{"formula": "tetragonal MnV2O4", "sg": "I41/amd", "xc": "PBEsol", "remark": "not the ground state", "DOS within ~0.4 eV of EF [states/eV per atom]": 0.808, "electron spin polarization in an energy window around EF [%]": 66.12, "maximum local spin moment [Bohr magnetons]": 3.939, "measured": "MnV2O4 (Fd-3m): ordered moment 4.2 μB (for Mn, roughly, at 5 K, by neutron diffraction, on a powder)"}
{"formula": "TaMo3C2N2", "sg": "P-6m2", "case": "(11-20) surface, 5.8 Å film", "xc": "HSE06", "workfunction [eV]": 3.97}
{"formula": "Nb5Mo", "sg": "Cmmm", "xc": "OFR2", "DOS within ~0.2 eV of EF [states/eV per atom]": 1.173}
{"formula": "ZnN6", "sg": "C2", "xc": "HSE06", "remark": "doubtful", "enthalpy of formation [eV per atom]": 0.48, "measured": "ZnN6 (phase not stated): formation enthalpy 52 kcal/mol (298.15 K)"}
{"formula": "Pb2HfZr5O14", "sg": "Pm", "xc": "HSE06", "remark": "doubtful: it includes the strain energy of another functional's geometry", "mixing energy relative to PbZr3O7 and PbHf3O7 in the P21/m structure [meV atom⁻¹]": 0.771}
{"formula": "BaZn2Si2", "sg": "I4/mmm", "xc": "PBEsol", "enthalpy of formation [eV per atom]": -0.36}
{"formula": "TaTi3Co12", "sg": "Immm", "xc": "PBEsol", "B0 [GPa]": 215}
{"formula": "Ru4Rh3Ni", "sg": "P-6m2", "case": "(11-20) slab, thickness t = 6.7 Å", "xc": "r2SCAN", "surface energy σ [J/m²]": 2.98}